DFT results

Within r²SCAN, zircon-type LuCrO<sub>4</sub> (opposite spins on successive (001) layers) is found to have a density of states within about 0.4 eV of the Fermi level of 0.361 states/eV per atom, a largest spin moment on one atom of 0.973 μB and an energy relative to the ferromagnetic start of 34.14 meV per Cr atom.
Within r²SCAN, PtAgIr6 (space group P4/mmm) is found to have a lattice constant a of 3.891 Å, a lattice constant c of 7.738 Å, a density of 20.64 g/cm³ and a mean distance to the nearest neighbour of 2.725 Å.
Within SevenNet-l3i5 (machine-learned potential), CsAlS<sub>2</sub> (space group No. 15) (remark: without LO-TO splitting) is found to have a highest zone-center phonon of 488 cm-1.
FeCo<sub>15</sub>Ni<sub>4</sub> (space group No. 123) (at 5 GPa) was studied in PET-OMat-S (machine-learned potential), where its volume equals 10.6 Å³/atom.
C<sub>14</sub>H<sub>8</sub>Se<sub>2</sub> (space group No. 61) (at 1 GPa) was studied in r²SCAN+rVV10, where its hole mass (harmonic mean over directions) equals 1.240 m_e.
Ca<sub>2</sub>ZnS<sub>3</sub> (space group No. 164) was studied in GGA-PBEsol, where its volume equals 20.0 Å³/atom.
InAl5P2Sb4 (space group Cm) was studied in r²SCAN-L, where its formation energy equals -0.32 eV/atom.
Within PBEsol+DMFT, FeCoPtNi<sub>5</sub> (space group No. 25) is found to have a calculated band gap of 0.00 eV.
Within r²SCAN, Co<sub>3</sub>Ga<sub>2</sub>In<sub>2</sub> (space group No. 166) is found to have a formation energy of 0.08 eV/atom.
Within GLLB-SC, α-cristobalite SiO<sub>2</sub> (space group No. 92) is found to have a calculated smallest direct gap of 9.832 eV. Experimentally, SiO2 (P42/mnm) has an optical gap of 8.75 eV (single crystal, 290 K, optical absorption threshold).
HfNbCrN<sub>3</sub> (space group No. 12) was studied in PET-OMat-S (machine-learned potential) (remark: not the ground state), where its transverse speed of sound in a polycrystal equals 3.187 km/s and its elastic Debye temperature equals 483.5 K.
Ga<sub>2</sub>Se<sub>2</sub>Te (space group No. 109) (biaxially strained by +0.75% in the (001) plane) was studied in DFT-LDA, where its hole mass (harmonic mean over directions) equals 0.357 m_e, its energy relative to the unstrained cell equals 0.650 meV/atom and its mean in-plane stress, positive in tension equals 0.489 GPa.
Within GGA-PBEsol, ScHf4Fe5 (space group P4/mmm) is found to have a density of 11.71 g/cm³, a mean distance to the nearest neighbour of 2.648 Å, a lattice constant a of 3.088 Å, a lattice constant c of 15.44 Å and a mean distance from the Hf site to its 8 nearest neighbours of 2.665 Å.
Ni<sub>2</sub>PdIn<sub>4</sub> (space group No. 166) was studied in SevenNet-0 (machine-learned potential), where its formation energy equals -0.21 eV/atom.
Fe<sub>3</sub>GeO<sub>4</sub> (space group No. 121) was studied in GGA-PBEsol (remark: not the ground state), where its density of states within about 0.2 eV of the Fermi level equals 0.702 states/eV per atom, its spin polarisation near the Fermi level equals -99.54 % and its largest spin moment on one atom equals 3.389 μB.
Ca2CoPtN (space group P4/mmm) was studied in WC, where its density of states within about 0.2 eV of the Fermi level equals 0.452 states/eV per atom.
Within DFT-LDA, paramontroseite VO<sub>2</sub> (under uniaxial strain of -2% in the [001] direction) is found to have a density of states within about 0.4 eV of the Fermi level of 0.612 states/eV per atom, a spin polarisation near the Fermi level of 64.32 % and a largest spin moment on one atom of 0.979 μB.
Within HSE, Cd<sub>4</sub>MnS<sub>4</sub>Se (space group No. 82) (opposite spins on successive (110) layers) is found to have a largest spin moment on one atom of 4.465 μB.
InSbSSe<sub>2</sub> (space group No. 156) was studied in r²SCAN+D3(BJ), where its calculated smallest direct gap equals 0.687 eV.
alpha-N (space group No. 205) (at 4 GPa) was studied in DD-PBE0, where its calculated band gap equals 12.71 eV. When N2 (Pa-3) is measured, the optical gap is 8.5 eV (film, 6 K, VUV absorption).
Sc<sub>2</sub>PdSb<sub>3</sub> (space group No. 115) was studied in PBEsol+DMFT, where its calculated band gap equals 0.00 eV.
Ir4Co4Si3Ge (space group Pm) was studied in PET-OMat-S (machine-learned potential), where its shear modulus (Hill average) equals 90.27 GPa, its Young's modulus (Hill average) equals 239.5 GPa, its Poisson's ratio (Hill average) equals 0.327, its longitudinal speed of sound in a polycrystal equals 5.244 km/s, its transverse speed of sound in a polycrystal equals 2.660 km/s and its elastic Debye temperature equals 381.5 K.
Within GGA-PBEsol, CsAgPtF6 (space group P312) is found to have a static dielectric constant of 5.6.
C<sub>4</sub>H<sub>4</sub>GaI<sub>3</sub>N<sub>2</sub> (space group No. 2) was studied in DFT-LDA, where its calculated band gap equals 2.08 eV.